{"formula": "monoclinic Fe₃CoNi₈", "sg": "P2/m", "xc": "GGA-PBEsol", "DOS within ~0.4 eV of EF [states/eV per atom]": 0.800, "spin polarization around the Fermi energy [%]": -50.25, "maximum spin magnetic moment on a single atom [Bohr magnetons]": 2.763}
{"formula": "B13Ge2", "sg": "R-3m", "xc": "GGA-PBE", "density [g/cm³]": 3.383, "average nearest-neighbor distance ⟨dNN⟩ [angstrom]": 1.804, "cell parameter a [angstrom]": 6.311, "length of lattice vector c [angstrom]": 12.20, "mean Ge-site bond distance (CN = 4) [angstrom]": 2.026}
{"formula": "tetragonal Zn₂Cd₂O₃S", "sg": "P4/mmm", "xc": "MACE-MPA-0 (machine-learned potential)", "ΔHf [eV per atom]": -1.0}
{"formula": "CoPtNi2Si4", "sg": "Pm", "xc": "TPSS", "DOS within ~0.2 eV of EF [states/eV per atom]": 0.269}
{"formula": "hexagonal TiGa₂", "sg": "P6/mmm", "xc": "PET-OMat-S (machine-learned potential)", "volume per atom [Å³/atom]": 16}
{"formula": "GeSi2O6", "sg": "C2", "case": "+2.4% uniaxial strain along [100]", "xc": "PW91", "remark": "doubtful", "harmonic average of the effective mass of holes over crystal directions [m0]": 3.034}
{"formula": "rhombohedral Mo₂CoNiSi₂", "sg": "R-3m", "xc": "LDA", "DOS within ~0.2 eV of EF [states/eV per atom]": 1.127, "spin polarization around the Fermi energy [%]": 14.81, "maximum spin magnetic moment on a single atom [Bohr magnetons]": 0.629}
{"formula": "Y3AlO6", "sg": "Cm", "xc": "GGA-PBE", "electron effective mass m* [m0]": 0.50}
{"formula": "trigonal Ti₂TaW₃", "sg": "P3m1", "xc": "GGA-PBEsol", "volume per atom [Å³/atom]": 16}
{"formula": "orthorhombic CdZn₃S₄", "sg": "Amm2", "xc": "PBE+D4", "ΔHf [eV per atom]": -0.8}
{"formula": "monoclinic W₂MoS₆", "sg": "Cm", "case": "+2.4% (001) biaxial strain, out-of-plane dimension fixed", "xc": "PBE+D3(BJ)", "harmonic average of the effective mass of holes over crystal directions [m0]": 0.686, "E_strain [meV/atom]": 9.178, "average in-plane stress (tensile positive) [GPa]": 3.489}
{"formula": "MnFe", "sg": "P4/mmm", "case": "-4.5% biaxial strain in the (100) plane", "xc": "PET-OMat-S (machine-learned potential)", "E_strain [meV/atom]": 46.20, "average in-plane stress (tensile positive) [GPa]": -15.66}
{"formula": "CsCl-type VRu", "xc": "r²SCAN", "DOS within ~0.2 eV of EF [states/eV per atom]": 1.528}
{"formula": "trigonal HfTiVN₃", "sg": "P3m1", "case": "P = 16 GPa", "xc": "rSCAN", "DOS within ~0.2 eV of EF [states/eV per atom]": 0.456}
{"formula": "LiAg2Pb", "sg": "Fm-3m", "xc": "r²SCAN", "DOS within ~0.2 eV of EF [states/eV per atom]": 0.239, "average vF [10⁵ m/s]": 10.87}
{"formula": "monoclinic AgAlB₄C₄", "sg": "P2/m", "xc": "GGA-PBE", "density [g/cm³]": 3.877, "average nearest-neighbor distance ⟨dNN⟩ [angstrom]": 1.687, "cell parameter a [angstrom]": 4.718, "b lattice parameter [angstrom]": 2.769, "length of lattice vector c [angstrom]": 7.657, "lattice angle β of the conventional cell [degrees]": 104.4}
{"formula": "tetragonal LiPdGa₂", "sg": "P4/mmm", "case": "ordered, space group P4/mmm, 67% unlike pairs", "xc": "r²SCAN", "density [g/cm³]": 7.353, "average nearest-neighbor distance ⟨dNN⟩ [angstrom]": 2.704}
{"formula": "orthorhombic Sc₂ZrHfO₇", "sg": "Cmc2₁", "xc": "TPSS", "remark": "doubtful: it includes the strain energy of another functional's geometry", "ΔHf [eV per atom]": -3.3}
{"formula": "orthorhombic copper silver sulfide", "sg": "Cmcm", "observed": "AgCuS (room-temperature orthorhombic (beta), Cmc21): band gap = 0.9 eV (optical diffuse reflectance)", "xc": "HSE", "remark": "doubtful: the step to a band edge, which was taken from another method's bands, may not hold here", "calculated smallest direct gap [eV]": 1.031}
{"formula": "L12 AuPd₃", "xc": "MACE-MPA-0 (machine-learned potential)", "ΔHf [eV per atom]": -0.1}
{"formula": "2H-zinc monoselenide", "observed": "band gap = 2.79 eV (wurtzite, 0 K)", "xc": "r²SCAN", "calculated band gap [eV]": 1.9}
{"formula": "WSSe", "case": "freestanding sheet", "xc": "PW91", "remark": "doubtful", "VBM depth below vacuum [eV]": 5.1}
{"formula": "tetragonal Hf₃NbO₈", "sg": "P-4m2", "xc": "MACE-MPA-0 (machine-learned potential)", "lowest optical phonon frequency at Γ (imaginary shown as negative) [1/cm]": -39.93}
{"formula": "CrFeAlSb", "sg": "P21", "xc": "GGA-PBE", "shortest Cr–neighbor distance in the first coordination shell [angstrom]": 2.602, "d_max from Cr to its first coordination shell [angstrom]": 3.119}